With PBE0@PBE, we obtain for ZnSiN2 in P3m1 (+1.5% shear strain between [11-20] and [1-100]) a calculated smallest direct gap of 2.690 eV.
With HSE03, we obtain for wurtzite MgTe in P63mc, hexagonal a calculated smallest direct gap of 3.081 eV. Experiment gives MgTe (P63mc) a band gap of 3.49 eV (β, wurtzite, direct).
Calculations on Al8AsPSb6 in Amm2, orthorhombic with HSE06 hybrid DFT yield a calculated smallest direct gap of 1.411 eV.
With WC, we obtain for double perovskite Ba2MgMoO6 a calculated smallest direct gap of 2.191 eV. As measured, it has a band gap of 2.7 eV (powder, diffuse reflectance).